Simulation summary

## Ca₂MgIn₃Zn₈ in P4̄m2
MS0 results
remark: doubtful: it includes the strain energy of another functional's geometry
formation energy per atom: -0.13 eV/atom

## SrCa₂Zn₃ in P4/mmm
BLYP results
formation energy per atom: -0.31 eV/atom

## chalcopyrite CuInS₂ in I4̄2d
AM05 results
remark: doubtful: it includes the strain energy of another functional's geometry
formation energy per atom: -0.45 eV/atom
measured: formation enthalpy -222 kJ/mol, or -0.574 eV per atom (give or take 0.034, from 902 to 1,110 K, by Knudsen-cell mass spectrometry)

## Ga4Se3S in Cm, sheet, 1 layer
r²SCAN+D3(BJ) results
formation energy per atom: -0.66 eV/atom

## KBS₂ in R3̄c
HSE06 results
formation energy per atom: -0.95 eV/atom

## Sr₂Sn₃O₈ in C2/m
N12 results
formation energy per atom: -2.13 eV/atom

## 1T-PtSe₂, 2D sheet, 1 layer
rev-vdW-DF2 results
formation energy per atom: -0.27 eV/atom

## K₂HfH₆ in P6̄2m
rSCAN results
remark: doubtful: it includes the strain energy of another functional's geometry
formation energy per atom: -0.44 eV/atom

## PtAu₅Ag₄ in P4/mmm
r2SCAN results
formation energy per atom: -0.06 eV/atom

## ordered KTe₀.₅Se₁.₅ in P2₁/c
PET-OMAD-S (machine-learned potential) results
formation energy per atom: -0.65 eV/atom

## ordered Sn₀.₁₂₅Ge₀.₂₅Si₀.₆₂₅ in P4̄2m
PBEsol results
formation energy per atom: 0.07 eV/atom

## Co₅GaC₂ in Immm
PBEsol results
remark: not the ground state
formation energy per atom: -0.06 eV/atom

## MgPt4Pd4 in I4/mmm
vdW-DF2 results
formation energy per atom: -0.29 eV/atom

## ordered Sn₁.₇₅Si₀.₂₅GeC in Cm
r2SCAN results
formation energy per atom: 0.50 eV/atom

## Ba₃IrO₆ in C2/m
r2SCAN results
remark: not the ground state
formation energy per atom: -2.22 eV/atom

## HfS₂Cl₂ in C2/m
SevenNet-0 (machine-learned potential) results
remark: doubtful: it includes the strain energy of another functional's geometry
formation energy per atom: -1.41 eV/atom